[hybrid DFT (HSE06)] kesterite Cu2ZnSnS4, O_S center, 1 in every 16 substituted: calculated largest eigenvalue gap in the neighborhood of the Fermi level = 1.294 eV, calculated gap between the highest occupied and lowest unoccupied levels = 1.294 eV
[HSE06+D3(BJ)] zirconium selenide ZrSe2 [P63/mmc], neutral v_Se center (site 2 of 2), calculated in a cell of 36 atoms: calculated largest eigenvalue gap in the neighborhood of the Fermi level = 0.375 eV, calculated gap between the highest occupied and lowest unoccupied levels = 0.000 eV [experiment: undoped ZrSe2 (phase not stated): band gap = 1.2 eV (single crystal, 298 K, indirect, E perpendicular to c, optical transmission)]
[hybrid DFT (HSE06)] SnGe4S2Se3 [R3m], neutral Se-on-Sn antisite, 40-atom cell: calculated largest eigenvalue gap in the neighborhood of the Fermi level = 0.201 eV, calculated gap between the highest occupied and lowest unoccupied levels = 0.000 eV
[r2SCANh] ordered Ga0.25Al0.75N [R3m], As_N center (site 6 of 8), 4.17% As substitution: calculated largest eigenvalue gap in the neighborhood of the Fermi level = 3.203 eV, calculated gap between the highest occupied and lowest unoccupied levels = 3.203 eV [experiment: Ga0.25Al0.75N (alloy, wurtzite, P63mc): band gap = 5.25 eV (film, 300 K, deep-UV photoluminescence)]
[rev-vdW-DF2] indium aluminum nitride In4Al3N7 [I-4m2], Ti_In center (site 1 of 2), 12.5% Ti substitution: calculated largest eigenvalue gap in the neighborhood of the Fermi level = 1.076 eV, calculated gap between the highest occupied and lowest unoccupied levels = 0.000 eV
[DFT (r2SCAN)] Pb7Se4Te3 [Cm], I substituting for Se (site 2 of 4), 1 in 12: calculated largest eigenvalue gap in the neighborhood of the Fermi level = 0.733 eV, calculated gap between the highest occupied and lowest unoccupied levels = 0.000 eV
[DD-RSH-CAM] zinc-blende InP [F-43m]: calculated largest eigenvalue gap in the neighborhood of the Fermi level = 1.180 eV, calculated gap between the highest occupied and lowest unoccupied levels = 1.180 eV [experiment: band gap = 1.35 eV (300 K)]
[DD-RSH-CAM] GeHfO3 [R3m], Al_Ge center, 1 in every 7 substituted: calculated largest eigenvalue gap in the neighborhood of the Fermi level = 3.129 eV, calculated gap between the highest occupied and lowest unoccupied levels = 3.129 eV, net spin magnetization integrated over the cell = 1 Bohr magnetons, maximum atom-resolved spin moment = 0.142 Bohr magnetons